{"formula": "Ag2GeS3", "sg": "Cmc21", "xc": "r2SCAN+D4", "theoretical energy gap [eV]": 0.96, "measured": "band gap 1.98 eV (optical absorption edge)"}
{"formula": "Cs2NaBiCl6", "sg": "Fm-3m", "xc": "revPBE", "theoretical energy gap [eV]": 3.77, "measured": "optical gap 3.42 eV (UV-vis absorption)"}
{"formula": "BaCuB2O5", "sg": "C2", "xc": "r2SCAN0", "theoretical energy gap [eV]": 5.48}
{"formula": "KCu4AsS4", "sg": "P21", "xc": "hybrid DFT (HSE06)", "theoretical energy gap [eV]": 2.47}
{"formula": "La2O2Te", "sg": "I4/mmm", "case": "r2SCAN-optimized structure", "xc": "PBE0", "theoretical energy gap [eV]": 3.45}
{"formula": "Ba4Ga4SnSe12", "sg": "P-421c", "case": "using the r2SCAN-rVV10 relaxed structure", "xc": "r2SCANh", "theoretical energy gap [eV]": 2.50, "measured": "band gap 2.16 eV (tetragonal)"}
{"formula": "parawollastonite-type CdSiO3", "xc": "DFT (r2SCAN)", "theoretical energy gap [eV]": 3.32, "measured": "band gap 5.1 eV (powder, 10 K, synchrotron UV-VUV luminescence excitation edge)"}
{"formula": "rock-salt SrO", "sg": "Fm-3m", "xc": "revTPSS", "theoretical energy gap [eV]": 3.32, "measured": "band gap 5.77 eV"}
{"formula": "paramelaconite (Cu4O3)", "xc": "HSEsol", "theoretical energy gap [eV]": 2.47, "measured": "Cu4O3 (I41/amd): band gap 1.5 eV (film, optical absorption)"}
{"formula": "Tl2TeBr6", "sg": "P4/mnc", "case": "using the r2SCAN-rVV10 relaxed structure", "xc": "r2SCAN with spin-orbit coupling", "theoretical energy gap [eV]": 2.05, "measured": "optical gap 2.06 eV (optical)"}
{"formula": "TiOBr", "sg": "Pmmn", "case": "at the r2SCAN+U+rVV10 geometry", "xc": "CAM-B3LYP", "theoretical energy gap [eV]": 5.71, "measured": "band gap 2.0 eV (single crystal, transmittance edge)"}
{"formula": "ZnSc2S4", "sg": "Fd-3m", "xc": "HSEsol", "theoretical energy gap [eV]": 1.43, "measured": "band gap 2.1 eV (spinel)"}
{"formula": "orthoferrite TbFeO3", "xc": "PBE0", "remark": "4f levels left out", "theoretical energy gap [eV]": 4.39}
{"formula": "antifluorite Li2Te", "sg": "Fm-3m", "xc": "hybrid DFT (HSE06)", "theoretical energy gap [eV]": 3.16}
{"formula": "Na2CdGe2S6", "sg": "Cc", "case": "r2SCAN-optimized structure", "xc": "G₀W₀@r2SCAN, plus r2SCAN's shift by spin-orbit coupling", "theoretical energy gap [eV]": 4.07}
{"formula": "1:2 ordered perovskite Ba3MgTa2O9", "xc": "HSE06+D3", "theoretical energy gap [eV]": 4.95}
{"formula": "antifluorite K2Te", "xc": "PBE0", "theoretical energy gap [eV]": 3.59}
{"formula": "eulytite-type Bi4Ge3O12", "case": "r2SCAN-optimized structure", "xc": "TASK", "theoretical energy gap [eV]": 5.18, "measured": "band gap 4.1 eV (eulytite, 298 K, approximate value)"}
{"formula": "scheelite CaWO4", "xc": "HSE06, corrected for spin-orbit coupling", "theoretical energy gap [eV]": 5.79}
{"formula": "K3Cr2P3S12", "sg": "P21/c", "case": "using the r2SCAN-rVV10 relaxed structure", "xc": "hybrid DFT (HSE06)", "theoretical energy gap [eV]": 3.12}
{"formula": "K2Mg(CO3)2", "sg": "R-3m", "xc": "HSE06+D3", "theoretical energy gap [eV]": 6.25}
{"formula": "Ba5(BO3)3F", "sg": "Pnma", "case": "r2SCAN-optimized structure", "xc": "r2SCAN0", "theoretical energy gap [eV]": 6.70, "measured": "optical gap 5.42 eV (orthorhombic, Sr5(BO3)3F type, single crystal, 80 K, optical absorption)"}
{"formula": "CaZn2N2", "sg": "P-3m1", "case": "r2SCAN-optimized structure", "xc": "HSE06 with spin-orbit coupling", "theoretical energy gap [eV]": 1.89, "measured": "band gap 1.92 eV (trigonal, isostructural to CaMg2N2, ceramic, 300 K, photoluminescence)"}
{"formula": "Sr-åkermanite (Sr2MgSi2O7)", "xc": "HSEsol", "theoretical energy gap [eV]": 6.30, "measured": "optical gap 7.0 eV (roughly, between 10 K and room temperature, from the excitation spectra of Eu²⁺)"}
{"formula": "ZnTe", "sg": "F-43m", "case": "on the r2SCAN+rVV10 structure", "xc": "an optimally tuned hybrid with spin-orbit coupling", "theoretical energy gap [eV]": 2.35, "measured": "band gap 2.26 eV (298 K)"}
{"formula": "Ga2Sn2S5", "sg": "Pna21", "xc": "optB86b-vdW", "theoretical energy gap [eV]": 1.57, "measured": "Ga2Sn2S5 (orthorhombic): band gap 2.02 eV"}
{"formula": "Tl6SeI4", "sg": "P4/mnc", "case": "using the r2SCAN-rVV10 relaxed structure", "xc": "PBE0", "theoretical energy gap [eV]": 2.51, "measured": "band gap 1.86 eV (single crystal, indirect)"}
{"formula": "chalcopyrite CuFeS2", "xc": "hybrid DFT (HSE06)", "theoretical energy gap [eV]": 1.61, "measured": "band gap 0.53 eV"}
{"formula": "GdScO3", "sg": "Pnma", "case": "r2SCAN-optimized structure", "xc": "PBE0", "theoretical energy gap [eV]": 6.95}
{"formula": "Cs3Sb2I9", "sg": "P-3m1", "xc": "r2SCANh", "theoretical energy gap [eV]": 2.06, "measured": "band gap 2.05 eV (layered perovskite)"}
{"formula": "BeAlSiO4(OH)", "sg": "P21/c", "xc": "DFT (r2SCAN)", "theoretical energy gap [eV]": 6.36}
{"formula": "Fe3Al2Si3O12", "sg": "Ia-3d", "xc": "DFT (r2SCAN)", "theoretical energy gap [eV]": 0.80}